Computed values

Formula  Symmetry  System  Functional  Atomic volume [Å3/atom]  experimental value
cubic Sc4GeTe3  #221  -  GAM  25.0  -
Sc3InAlN5  R3m  at 6 GPa  PET-MAD-S 1.6 (machine-learned potential)  10.6  -
rhombohedral CB4Cl6O  #160  at 1 GPa  r2SCAN+D3(BJ)-ATM  19.8  CB4Cl6O (R3m) at ambient pressure: volume = 22.69 Å³/atom (292 K, diffraction)
trigonal Mn6CO2  #162  at 10 GPa  PBEsol  9.4  -
monoclinic Sc2Bi2Sb2Te9  #8  at 1 GPa  r2SCAN+D3(BJ)  31.9  -
monoclinic Ga3Al5N8  #6  Pm order with 50% unlike pairs  PBEsol  10.8  -
trigonal Nb3Si5C8  #156  at 9 GPa  PBEsol  11.3  -
triclinic MgGaAlS3Se  #1  -  SOGGA  22.2  -
trigonal NbW3S7Se  #156  at 1 GPa  rev-vdW-DF2  18.2  -
cubic VCu3  #225  -  PBEsol  11.8  -
hexagonal HgTe (mercury telluride)  #194  at 2 GPa  vdW-DF2  37.9  HgTe (F-43m) at ambient pressure: volume = 33.70 Å³/atom (diffraction)
tetragonal Fe2InSi  #123  -  MACE-MPA-0 (machine-learned potential)  13.6  -
Sn3Pt2S7Se3  P3m1  -  HSE06+D3  22.3  -
monoclinic Ga4NbSe8  #12  -  r2SCAN  24.6  -
orthorhombic HfPd6Al  #38  -  r2SCAN  15.2  -
rhombohedral TiReS3Se  #160  -  rVV10  19.2  -
stannite CuMn2InSe4  -  -0.5% uniaxial strain along [110]  r2SCAN  24.6  -
monoclinic C2P2O6Te2  #15  at 6 GPa  r2SCAN+D3(BJ)  11.8  -
trigonal La2Y3LuO9  #156  -0.8% biaxial strain in the (10-10) plane  SevenNet-l3i5 (machine-learned potential)  14.6  -
tetragonal Cu2MnHfS4  #121  +2% biaxial strain in the (010) plane  r2SCAN  20.6  -
rhombohedral MgCdHg2Te4  #160  -  r2SCAN  35.0  -
orthorhombic Al4NP2As  #25  -  HSE06  17.8  -
tetragonal HfMnPt2  #123  -  SCAN+rVV10  15.1  -
Y4PdCu2Zn  R-3m  -  HSE06  21.8  -
Sr2AlNbO6  Fm-3m  +3.6% uniaxial strain along [111]  HSE06  12.0  -
monoclinic K2BaCd2Se4  #12  -  PBEsol  32.0  -
D022 tantalum trialuminide  -  -  HSE06  15.6  volume = 15.75 Å³/atom (293 K, diffraction)
tetragonal RuPd4Zn5  #123  -  PBEsol  13.6  -
monoclinic Ag2Sb2MnSe6  #12  -  PBEsol  22.7  -
TaCu  Pm-3m  -  OFR2  14.7  -
trigonal HfZr2Se6  #162  P-31m order with 33% unlike pairs  rev-vdW-DF2  25.2  -
B19 TiPt  -  -  MEAM (force field)  15.8  TiPt (Pm-3m): volume = 16.26 Å³/atom (diffraction)